Task: estimate the GGA-PBEsol result for a (010) slab of PdPtSi2 (P2_1/m) (film 7.2 angstroms in thickness).
Answer: D(E) averaged from about 0.2 eV below to about 0.2 eV above E_F 0.354 states/eV per atom

Task: estimate the GGA-PBEsol result for a (110) slab of chalcopyrite AlCuS2 (film 7.5 angstroms in thickness).
Answer: EA 3.80 eV

Task: estimate the rev-vdW-DF2 result for the (110) surface of Nb2RuPt (P4/mmm) (8.1 Å film).
Answer: D(E) averaged from about 0.2 eV below to about 0.2 eV above E_F 0.991 states/eV per atom

Q: What does GGA-PBEsol give for a (001) slab of tetragonal WSi2 (film 15.6 angstroms in thickness)?
A: The avg. NN distance r_NN is 2.566 Å, the distance between the top and bottom atomic planes of the slab is 14.19 Å and the smallest interatomic separation is 2.529 Å.

Q: What does r²SCAN give for a neutral V_In center (4-fold site) in InTe (I4/mcm) (32-site supercell, μ_In at the In-rich limit) (remark: doubtful: it includes the strain energy of another functional's geometry)?
A: The formation enthalpy is 1.57 eV.

Task: estimate the LDA result for the (110) surface of Cd2SSe (P4/mmm) (5.5 Å film).
Answer: ionization potential 5.51 eV

Q: What does LDA give for N substituting for S in In3GaSe3S (P3m1) (under -3% of biaxial strain in the (0001) plane (on the ordered crystal's own axes), 1 in 4) (remark: doubtful: the moment doesn't fit the electron count, so bands are partly filled on this k-mesh)?
A: The calculated largest spacing between adjacent energy levels near the Fermi level is 0.293 eV and the calculated energy gap between occupied and unoccupied states is 0.000 eV.

Q: What does rev-vdW-DF2 give for Sn2Ge2SSe3 (Pm) (remark: doubtful)?
A: The average electron effective mass is 0.29 m₀.

Q: What does GGA-PBE give for a (10-10) slab of Zr3Nb2HfC3N3 (P31m) (film 14.3 angstroms in thickness)?
A: The surface energy is 2.81 J m⁻².

Q: What does LDA give for a neutral V_N center in MoN (P6_3/mmc) (supercell size: 32 atoms)?
A: The D(E) averaged from about 0.4 eV below to about 0.4 eV above E_F is 0.446 states/eV per atom.

Task: estimate the PBE+D3 result for a Bi_Te center in Sb2Se2Te (R3m) (25% Bi doping, +2% biaxial strain in the (0001) plane).
Answer: calculated energy gap between occupied and unoccupied states 0.000 eV

Q: What does PBE+D3(BJ) give for a two-dimensional crystal of Hg3AsSe3SI (P6_3mc) (1-layer)?
A: The average electron effective mass is 0.40 m₀.

Q: What does SevenNet-0 (machine-learned potential) give for TiHfSr2O6 (I4/m)?
A: The highest Γ-point phonon frequency of the simulation cell is 793.0 1/cm.

Q: What does r2SCAN+D3(BJ) give for a two-dimensional crystal of WSeTe (P-3m1) (1-layer)?
A: The average electron effective mass is 0.36 m₀.

Q: What does revPBE give for ordered Hf0.5Zr0.5Cl4 (P2) (remark: doubtful)?
A: The average electron effective mass is 7.02 m₀.

Q: What does revPBE give for a (11-20) slab of InCuO2 (P3m1) (film 8.6 angstroms in thickness)?
A: The D(E) averaged from about 0.2 eV below to about 0.2 eV above E_F is 0.637 states/eV per atom.

Task: estimate the SevenNet-l3i5 (machine-learned potential) result for a F_O center (3-fold site) in NbLaBa2O6 (C2/m) (substitution level 1/18).
Answer: substitutional energy -0.76 eV

Task: estimate the rigid-ion Morse (force field) result for SnTiSrBaO6 (Pmmm).
Answer: Debye temperature Θ_D from the average sound velocity 538.3 K

Task: estimate the SCAN result for a neutral Si_i center in Ge2Si (P3m1) (supercell size: 36 atoms).
Answer: calculated largest spacing between adjacent energy levels near the Fermi level 0.307 eV and calculated energy gap between occupied and unoccupied states 0.000 eV

Q: What does rVV10 give for a two-dimensional crystal of ordered In0.5Ga0.5Se (Pm) (1-layer)?
A: The EA is 4.40 eV.

Task: estimate the LDA result for a two-dimensional crystal of ZrHf2S5Te (Cm) (2L).
Answer: vacuum work function 5.36 eV

Q: What does LDA give for a (100) slab of Zn2MgTe3 (Imm2) (film 8.7 angstroms in thickness)?
A: The ionization potential is 5.60 eV.

Q: What does vdW-DF-C09 give for a neutral V_Mo center in NbMoS2Se2 (P-6m2) (supercell size: 24 atoms)?
A: The D(E) averaged from about 0.4 eV below to about 0.4 eV above E_F is 0.783 states/eV per atom.

Q: What does LDA give for a (010) slab of oP10-CrB4 (film 5.4 angstroms in thickness)?
A: The vacuum work function is 6.05 eV.

Q: What does r2SCAN+D3(BJ) give for a S_Te center in PtZrSe3Te (P3m1) (substitution level 1/4)?
A: The length of lattice vector a is 3.782 Å, the unit-cell edge length c is 11.77 Å, the doped-site bond distance d_avg, averaged over the 3 nearest neighbours is 2.403 Å and the volumetric strain based on volume per atom is -1.841 %.

Task: estimate the GGA-PBE result for a Se_N center (site 2 of 4) in HfTi4CN4 (R3m) (x_Se = 25%).
Answer: D(E) averaged from about 0.4 eV below to about 0.4 eV above E_F 0.436 states/eV per atom

Q: What does HSEsol give for a two-dimensional crystal of Sn3GeS4Se4 (remark: doubtful)?
A: The ionization potential is 6.76 eV.

Task: estimate the GGA-PBEsol result for Al6PSb3As2 (Pm).
Answer: hole eff. mass (directional harmonic avg.) 0.205 m₀ and formation energy referenced to the Pm phases of Al6PAs5 and Al6PSb5 24.37 meV per atom

Q: What does MACE-MPA-0 (machine-learned potential) give for MnIr (P4/mmm)?
A: The atomic volume is 13.7 Å³ per atom.
As measured, it has a volume of 13.53 Å³/atom (diffraction).

Task: estimate the HSE result for the (110) surface of rutile HfO2 (P42/mnm) (13.8 Å film).
Answer: EA 3.06 eV
Measurements on HfO2 (phase not stated) find an electron affinity of 2.7 eV.

Q: What does PET-OMAD-S (machine-learned potential) give for In3GaPAs3 (Pmm2)?
A: The formation energy per atom is -0.22 eV atom⁻¹.

Q: What does GGA-PBE give for the (10-10) surface of Ti2NCl (P-3m1) (10.5 Å film)?
A: The D(E) averaged from about 0.2 eV below to about 0.2 eV above E_F is 0.538 states/eV per atom.